Computed values

crystal	symmetry	case	theory	remark	result	experiment
monoclinic MnFeGe2	P2_1, #4	(001) facet, 9.4 Å film	DFT (PBE)	-	theoretical electronic band gap 0.00 eV	-
In2GaAlAs4	Cm	(010) surface, 6.3 Å film	PET-OMAD-S (machine-learned potential)	-	E_surf 0.62 J/m2	-
cubic HfRh3	Pm-3m, #221	Ti atom occupying a Hf lattice site (Ti_Hf), 1 in 8	MACE-MPA-0 (machine-learned potential)	-	substitutional energy 0.58 eV	-
WMoSTe3	P-3m1	Bi substituting for Te (site 1 of 3), 1 in 18	MACE-MPA-0 (machine-learned potential)	doubtful: it includes the strain energy of another functional's geometry	substitutional energy 1.12 eV	-
monoclinic Mn2V2O7	C2/m, #12	-	DFT (r2SCAN)	-	cell volume per atom 12.4 A^3/atom	volume = 12.85 Å³/atom (diffraction)
trigonal GaAlPSb	P3m1, #156	(11-20) facet, 6.1 Å film	DFT (r2SCAN)	doubtful: it includes the strain energy of another functional's geometry	E_surf 0.57 J/m2	-
Zr2Ir	I4/mcm	neutral Zr-on-Ir antisite, 24-atom cell, Zr-rich	DFT-LDA	doubtful: it includes the strain energy of another functional's geometry	defect formation enthalpy ΔHf 0.75 eV	-
monoclinic NbAs2	C2/m, #12	(110) facet, 9.3 Å film	DFT (PBE)	doubtful: it includes the strain energy of another functional's geometry	E_surf 1.24 J/m2	-
MgZn3O4	Cm	(010) surface, 4.9 Å film	DFT (PBEsol)	-	theoretical smallest valence-to-conduction band gap at the same k-point 1.870 eV	Mg0.25Zn0.75O (alloy, wurtzite, P63mc): band gap = 3.8 eV (film, 300 K, optical absorption)
W2Mo3Si3	Ibam	Bi substituting for Si (next to 4 Mo, 2 Si and 4 W), 16.7% Bi	DFT (PBE)	-	density of states within about 0.4 eV of the Fermi energy 0.653 states/eV per atom	-
tetragonal Al2AsP	P-4m2, #115	-	PBEsol+D3(BJ)	-	theoretical largest energy gap near the Fermi level 1.151 eV; theoretical E_LUMO − E_HOMO 1.151 eV	-
orthorhombic LiSi2N3	Cmc2_1, #36	-	DFT (PBE)	-	heat of formation -1.16 eV/atom	-